Experimentally, CrB2 (P6/mmm) has a Debye temperature of 690 K (calorimetric, low temperature, acoustic modes only convention, low-temperature heat capacity). DFT (LDA) predicts that AlB2-type CrB2 has a longitudinal sound speed c_l of 9.64 km s⁻¹, a transverse sound velocity v_t of 5.53 km s⁻¹ and a Debye temperature θ_D of 945 K. HSE06+D3 gives pyrochlore La2Hf2O7 (Fd-3m) a computed E_g (direct) of 5.95 eV. r2SCAN+D4 predicts that monoclinic ZrS3 (#11) (remark: the highest polar mode's) has a TO phonon frequency at Γ of 537 cm-1. PBE0 predicts that Ba5Ta4O15 (P-3m1) (remark: of the electrons alone, at long wavelengths) has an index of refraction of 2.04 and a birefringence Δn of 0.102. When NaBa4Sb3O12 (Im-3m) is measured, the volume is 14.18 Å³/atom (298 K, diffraction). r2SCANh predicts that cubic NaBa4Sb3O12 (#229) has an atomic volume of 14.2 Å^3/atom. When AgBiP2S6 (P-1) is measured, a = 6.383, b = 7.144, c = 9.537 Å (single crystal, 298 K, single-crystal X-ray diffraction, on the paper's own axes). vdW-DF2 predicts that triclinic AgBiP2S6 (#2) has an a-axis length of 6.711 Å, a cell length b of 7.491 Å, a lattice parameter c of 9.993 Å, an interaxial angle alpha of 92.48 deg, a unit-cell angle β of 90.97 deg and a unit cell angle ∠(a, b) of 95.42 deg. When Pb (Fm-3m) is measured, the shear modulus is 5.4 GPa, the Young's modulus is 16 GPa (thin rod), the Poisson's ratio is 0.44 (polycrystal, 295 K), the C11 is 48 GPa (single crystal, 298 K) and the C12 is 42.3 GPa (at room temperature, on a single crystal). rev-vdW-DF2 gives face-centered cubic Pb a rigidity modulus μ of the isotropic aggregate of 11.9 GPa, an isotropic Young's modulus of 32.7 GPa, a polycrystalline Poisson's ratio ν of 0.373, an elastic modulus C11 of 51.1 GPa, an elastic modulus C12 of 39.1 GPa and an elastic modulus C13 of 39.1 GPa. r2SCAN+D3 gives CsCl-type PdIn a longitudinal sound speed c_l of 4.25 km s⁻¹, a transverse sound velocity v_t of 1.89 km s⁻¹ and a Debye temperature θ_D of 241 K. Experimentally, Y3Ga5O12 (Ia-3d) has a band gap of 6.6 eV (garnet, 298 K). rev-vdW-DF2 predicts that cubic Y3Ga5O12 (#230) has a computed E_gap of 3.44 eV. Experimentally, CdSnP2 (I-42d) has a formation enthalpy of -89.8 kJ/mol. OFR2 gives chalcopyrite CdSnP2 (I-42d) a formation energy per atom of -0.14 eV/atom. r2SCAN+U with independent particles and HSE06's gap, at long wavelengths predicts that hexagonal BaMnO3 (#186) (r2SCAN+U relaxed structure) has an index of refraction of 2.16 and a birefringence Δn of 0.232. As measured, Mn2Al3Si3O11(OH)3 (P21/m) has a volume of 9.33 Å³/atom (diffraction). DFT-PBE predicts that Mn2Al3Si3O11(OH)3 (P21/m) has an atomic volume of 9.4 Å^3/atom. evGW0 gives trigonal Mg3Sb2 (#164) (cell and ions relaxed in r2SCAN+rVV10) a computed E_g (direct) of 2.14 eV. Measurements on CuN3 (I41/a) find a band gap of 4.17 eV. HSE06 with spin-orbit coupling predicts that α-CuN3 (at the r2SCAN geometry) has a computed E_gap of 2.35 eV. As measured, MgCr2O4 (Fd-3m) has a volume of 10.32 Å³/atom (293 K, diffraction). PBE0 predicts that orthorhombic MgCr2O4 (#63) has an atomic volume of 9.3 Å^3/atom. In the lab, Ag3CuS2 (I41/amd) shows a volume of 18.41 Å³/atom (diffraction). DFT-PBE gives Ag3CuS2 (I41/amd) an atomic volume of 19.3 Å^3/atom. r2SCAN+rVV10 gives orthorhombic CaPtO3 (#63) a bulk elastic modulus of 176 GPa. As measured, LiCl (Fm-3m) has a static permittivity of 10.62. DFT (LDA) gives rock-salt LiCl (#225) a static k value of 10.4. r2SCAN+D4 predicts that ferroelectric NaNO2 (remark: the highest of several in any direction) has a zone-center LO phonon frequency of 1387 cm-1. DFT-PBE gives monoclinic Pb3Bi(PO4)3 (#9) an a-axis length of 10.594 Å, a cell length b of 14.957 Å, a lattice parameter c of 9.159 Å and a unit-cell angle β of 125.27 deg. In experiments on Lu2O3 (Ia-3), the bulk modulus is 161 GPa (powder, sonic resonance). BEEF-vdW gives bixbyite Lu2O3 a bulk elastic modulus of 145 GPa. PBEsol+U gives CdCl2-type CoCl2 (remark: on the crystal relaxed again in that, with a U of 3.32 eV on Co; relaxed again to a c axis 7% longer than its ground state's) an ε_∞ of 3.62. r2SCAN+D3 gives LaOs2 (P63/mmc) an Os spin moment of 0.00 Bohr magnetons. B3LYP predicts that fluorite-type AuGa2 has an elastic modulus C33 of 66.6 GPa, an elastic modulus C44 of 20.4 GPa and an elastic modulus C66 of 20.4 GPa. In experiments on CuCrO2 (R-3m), the bulk modulus is 156 GPa (delafossite, rhombohedral, powder, high-pressure XRD). r2SCAN+rVV10, Reuss's bound, as under hydrostatic pressure predicts that CuCrO2 (R-3m) has a bulk elastic modulus of 161 GPa. Measurements on NaBr (Fm-3m) find a refractive index of 1.613 (long-wavelength limit, n infinity). hybrid DFT (HSE06) gives B1 NaBr (cell and ions relaxed in r2SCAN+rVV10) (remark: on the structure from r²SCAN+rVV10, of the electrons alone, at long wavelengths) an index of refraction of 1.66 and a birefringence Δn of 0.000. QSGW with the vertex gives rhombohedral AsI3 (#148) (cell and ions relaxed in r2SCAN+rVV10) a computed E_g (direct) of 3.24 eV. AM05 gives orthorhombic K3SbS4 (#36) a computed E_g (direct) of 2.28 eV. Experiment gives SbSI (phase not stated) a static permittivity of 2000 (273 K, at 100 kHz). DFT-PBEsol predicts that paraelectric SbSI (Pnma) has a static k value of 51.4. r2SCAN+rVV10 predicts that cubic Ni2VGa (#225) has a formation energy per atom of -0.31 eV/atom. r2SCANh gives chalcopyrite CuGaS2 (#122) (remark: the highest polar mode's) a TO phonon frequency at Γ of 368 cm-1. In the lab, NbAu2 (P6/mmm) shows a volume of 16.69 Å³/atom (diffraction). r2SCAN+D3 predicts that hexagonal NbAu2 (#191) has an atomic volume of 16.9 Å^3/atom.